Computed values

Crystal, Space group, Functional, Remark, Average volume per atom [Å³ per atom], experiment
ZnHgSeTe, "Pmm2, orthorhombic", Stillinger-Weber (force field), -, 28.0, -
Ge4SeTe3, "P4/mmm, tetragonal", r2SCAN, -, 25.5, -
Fe5Co4Pd, "P4/mmm, tetragonal", EAM (force field), doubtful: it relaxed to a cell whose proportions differ from the given one's by over 8%, 11.7, -
Li2AgSb, Cmcm, PBEsol+D3, -, 18.8, Li2AgSb (F-43m): volume 17.83 Å³/atom (diffraction)